- AgAlGe2S4 (P21/c), Ga on Ge's site: r2SCAN+rVV10, against HSE06's band edges donor transition level below the conduction band minimum 1.26 eV, acceptor ionization energy 1.32 eV, distance of the deepest charge transition level from the closer band edge 1.26 eV
- rock-salt lanthanum monoxide: SCAN mean atomic volume 16.9 A^3/atom
- titanium(IV) oxide-II: HSE mean atomic volume 10.1 A^3/atom; vs measured: TiO2 (P42/mnm): volume = 10.39 Å³/atom (300 K, diffraction)
- orthorhombic ZnBa$_{2}$P$_{2}$ (Ibam, #72): r²SCAN net magnetic moment μ 0.00 μB/atom